Computed values

When In5GaTe3Se3 in #8 is calculated with PET-OMat-S+D3(BJ) (machine-learned potential), the mean atomic volume is 31 Å^3/atom. We ran SevenNet-0 (machine-learned potential) on Li2NbO2 (lithium niobium oxide) in #164 and found that its mean atomic volume is 9 Å^3/atom. When Bi3SbSe2Te4 in #6 is calculated with PBE+D3(BJ), the mean atomic volume is 31 Å^3/atom. We ran PBE+D3 on Mg2ZnCl6 in C2/m (remark: doubtful: the cell isn't fully relaxed) and found that its mean atomic volume is 22 Å^3/atom. Measurements on LaOF (R-3m) find a volume of 15.96 Å³/atom (diffraction). When rhombohedral lanthanum oxide fluoride is calculated with PBEsol, the mean atomic volume is 16 Å^3/atom. When VMnB2 (vanadium manganese boride) in #38 is calculated with PBEsol, the mean atomic volume is 8 Å^3/atom. When CrP (Pnma) is measured, the volume is 12.47 Å³/atom (diffraction). When MnP-type chromium(III) phosphide is calculated with PBE, the mean atomic volume is 12 Å^3/atom. We ran PET-OMAD-S (machine-learned potential) on PtCu2 intermetallic in #11 and found that its mean atomic volume is 13 Å^3/atom. We ran WC on MgZnO2 (magnesium zinc oxide) in #115 and found that its mean atomic volume is 12 Å^3/atom. When Na2Zn3Te4 (sodium zinc telluride) in #215 is calculated with PBEsol, the mean atomic volume is 30 Å^3/atom. We ran PET-OMAD-S (machine-learned potential) on HfZr7C2N6 in Pm and found that its mean atomic volume is 12 Å^3/atom. Experimentally, Y2In (P63/mmc) has a volume of 28.26 Å³/atom (diffraction). When Y2In intermetallic in #194 is calculated with vdW-DF-C09, the mean atomic volume is 27 Å^3/atom. We ran MACE-MPA-0 (machine-learned potential) on GaIn3As4 (gallium indium arsenide) in #160 and found that its mean atomic volume is 28 Å^3/atom. When Nb3Mo4 intermetallic in #12 is calculated with PBE, the mean atomic volume is 17 Å^3/atom. When SiSn in #156 is calculated with PET-MAD-S 1.6 (machine-learned potential), the mean atomic volume is 27 Å^3/atom. When KNbS3 (potassium niobium sulfide) in #160 is calculated with PBEsol, the mean atomic volume is 23 Å^3/atom.